Compound; Space group; Functional; V/N [Å³ per atom]; expt.
Sr3Al2Si4; C2/m; r2SCAN meta-GGA; 24.1; -
Bi2Cu2ZrO4S2; I4/mmm; r2SCAN meta-GGA; 14.5; -
Rb3HIBr; C2/m; r2SCAN+rVV10; 39.0; -
CsTlTiO3; Cmcm; r2SCAN meta-GGA; 20.2; -
La2EuS4; I-42d; r2SCAN meta-GGA; 24.0; -
NiPd3Sn6; P21/c; r2SCAN meta-GGA; 20.7; -
SrAu11Zn; C2/m; r2SCAN meta-GGA; 19.0; -
LaNiIn; P-62m; r2SCAN meta-GGA; 22.4; -
Ni3ZnB; P6_3/mmc; r2SCAN meta-GGA; 10.3; -
MgAu6Zn6; P6/mmm; r2SCAN meta-GGA; 16.2; -
Sc2RuIn; P4/mmm; r2SCAN meta-GGA; 19.3; volume 19.23 Å³/atom (293 K, diffraction)
CoAsTe; Pbca; r2SCAN meta-GGA; 18.2; -
CsK2PuF6; R3; r2SCAN+U; 22.3; -
Ca2Y3NpN6; C2/m; r2SCAN meta-GGA; 14.7; -
CsPO2Cl2; Pnma; r2SCAN meta-GGA; 23.8; -
C11H15NO2; P2_1; r2SCAN+rVV10; 8.1; -
AmBr3; Cmcm; r2SCAN+rVV10; 29.5; -
GeIBr; P3m1; r2SCAN+rVV10; 32.2; -
Nb2Ni3Pt3; R32; r2SCAN meta-GGA; 14.2; -
Sr2MgAu3As4; P-4m2; r2SCAN meta-GGA; 22.4; -
Ta3Mn4Al; P4/mmm; r2SCAN meta-GGA; 14.6; -
YIr2; P6_3/mmc; r2SCAN meta-GGA; 17.8; YIr2 (Fd-3m): volume 17.75 Å³/atom (diffraction)
KUPuCl6; P-31c; r2SCAN+U; 34.2; -
Rb3Sc2US6; C2/m; r2SCAN+rVV10; 25.6; -
AcH(CN2); P2_1/m; r2SCAN meta-GGA; 14.5; -
InGa2; Imma; r2SCAN meta-GGA; 21.1; -
LaIrCuGa5; Imm2; r2SCAN meta-GGA; 17.9; -
La4MgRu2; P1; r2SCAN meta-GGA; 29.8; -
Y2NiGe4; Amm2; r2SCAN meta-GGA; 19.3; -
NaLiTl2Te2; Ibam; r2SCAN+rVV10; 30.0; -
Cu2NiSiSe4; Fmm2; r2SCAN meta-GGA; 20.5; -
KBiIF3; C2/m; r2SCAN meta-GGA; 22.7; -